We ran DFT-PBEsol on the barium chromium arsenide BaCr2As2 [I4/mmm, no. 139] and found that its formation energy is -0.50 eV per atom.
When rock-salt GaN [Fm-3m] is calculated with DFT-r2SCAN, the shear modulus is 163 GPa and the Young's modulus is 400 GPa. Experimentally, GaN (P63mc) has a shear modulus of 118 GPa and a Young's modulus of 294 GPa.
When CsMo6Te7 [R-3] is calculated with DFT-r2SCAN, the volume is 28.9 Å³ per atom.
We ran a search for hops corrected in HSE06 (with a learned potential, which alone relaxed some or all structures) on SrMg2Sb2 [P-3m1] (ion: Mg, by: vacancy, directions: 1) and found that its migration barrier for Mg by vacancies along the easiest path, by HSE06 is 0.65 eV.
We ran DFT-r2SCAN on the Ti-Sn compound Ti5Sn3 [P6_3/mcm, no. 193] and found that its shear modulus is 54 GPa and its Young's modulus is 140 GPa.
We ran r²SCAN with spin-orbit coupling in second variation on the Fe-Tc-Al compound Fe2TcAl [Fm-3m, no. 225] and found that its orbital moment of the most magnetic atom in r2SCAN is 0.056 μB.
When SbAs3Te6 [P2_1/m, no. 11] is calculated with r²SCAN+rVV10, the bulk modulus is 25 GPa.
We ran DFT-r2SCAN on the (001) surface of Ba2Ni5Ge4 [C2/m] (no spin) and found that its surface energy is 0.52 J/m².
We ran DFT-r2SCAN on the Ce-Ni-Ga compound Ce2Ni5Ga5 [Pmmm, no. 47] (remark: not an altermagnet) and found that its spin polarisation of a current along its best direction is 0.00 %, its largest altermagnetic splitting is 0.00 eV and its mean altermagnetic splitting is 0.000 eV.
We ran derived from the RPA on formation and cohesion (on r²SCAN's orbitals) on double perovskite Sr2AlTaO6 [Fm-3m] and found that its formation energy per O atom by the RPA is -5.66 eV.
We ran DFT-r2SCAN on Na3BiO4 [P2/c] and found that its volume is 12.9 Å³ per atom. Measurements on Na3BiO4 (P2/c) find a volume of 13.08 Å³/atom (diffraction).
We ran DFT-r2SCAN on the Ti-Pt-In compound Ti6PtIn [Pm-3, no. 200] and found that its bulk modulus is 129 GPa.